First-principles data

formula; space group; system; method; remark; result; experimental value
monoclinic BaMn2N2; P2_1/m; -; r2SCAN; -; "modulus of rigidity 34 GPa; elastic modulus (E) 90 GPa"; -
C40 moly disilicide; -; -; AFQMC on the volume (with the RPA's size correction and r2SCAN's curve); -; "bulk modulus K calculated with AFQMC 199 GPa; volume from auxiliary-field quantum Monte Carlo 13.51 Å³/atom"; "MoSi2 (I4/mmm): bulk modulus = 210 GPa; MoSi2 (I4/mmm): volume = 13.42 Å³/atom (diffraction)"
orthorhombic Fr4SrCdPo4; I222; compare: mixture; LDA; -; "volume in the local-density approximation 48.69 Å³/atom; E_f (LDA) -0.871 eV/atom"; -
tetragonal AlSbO4 (aluminium antimonate); P-42_1m; -; r2SCAN+rVV10; -; ΔEf -2.4 eV/atom; -
tetragonal Cu5MgO8; I-4m2; -; r2SCAN+U; -; ΔEf -0.9 eV/atom; -
monoclinic Fe4SnSe3S2; P2_1/m; -; r2SCAN+rVV10; -; total magnetic moment per atom 0.0 μB/atom; -
monoclinic Ni3Cu3Te; C2/m; -; r2SCAN; the magnetic order is undecided; total magnetic moment per atom 0.1 μB/atom; -
hexagonal Zn3ZrO5; P6_3/mmc; -; r2SCAN; -; calculated minimum direct band gap 2.33 eV; -
Sr3TaO5; P21; -; r2SCAN; -; average volume per atom 16 Å³/atom; -
orthorhombic Zn3NiTe5; Cmcm; -; r2SCAN+rVV10; -; ΔEf -0.2 eV/atom; -
dwornikite (NiSO4·H2O); -; -; r2SCAN+rVV10; the magnetic order is undecided; "largest local moment 1.70 Bohr magnetons; magnetization 0.28 T; energy of the lowest non-ferromagnetic order relative to the ferromagnetic state -4 meV per magnetic atom"; -
orthorhombic LiB2CN; Pnma; -; r2SCAN; -; "modulus of rigidity 168 GPa; elastic modulus (E) 410 GPa"; -